{"formula": "KNi2Se2", "sg": "I4/mmm", "case": "at 4 GPa", "xc": "hybrid DFT (HSE06)", "remark": "doubtful: it relaxed to a cell whose proportions differ from the given one's by over 8%", "volume per atom [Å3/atom]": 18.6, "experiment": "KNi2Se2 (I4/mmm) at ambient pressure: volume 20.49 Å³/atom (300 K, diffraction)"}
{"formula": "CaHN", "sg": "I4mm, #107", "xc": "DFT-PBEsol", "volume per atom [Å3/atom]": 11.5}
{"formula": "CaTl₂Br₄", "sg": "C2/m, #12", "xc": "hybrid DFT (HSE06)", "volume per atom [Å3/atom]": 36.6}
{"formula": "CaSO₂", "sg": "Aea2, #41", "xc": "DFT (LDA)", "volume per atom [Å3/atom]": 13.4}
{"formula": "Cd2HgS3", "sg": "P63mc", "xc": "PET-MAD-S 1.6 (machine-learned potential)", "volume per atom [Å3/atom]": 25.6}
{"formula": "Ti₄O₅", "sg": "I4/m, #87", "xc": "TM", "volume per atom [Å3/atom]": 10.1}
{"formula": "AgAlSiSe₄", "sg": "I4̄, #82", "case": "under uniaxial strain of -2% in the [001] direction", "xc": "PET-OMAD-S (machine-learned potential)", "volume per atom [Å3/atom]": 23.6}
{"formula": "Mg2LaHgP3", "sg": "P63/mmc", "case": "+1.2% uniaxial strain along [11-20]", "xc": "DFT (LDA)", "volume per atom [Å3/atom]": 23.4}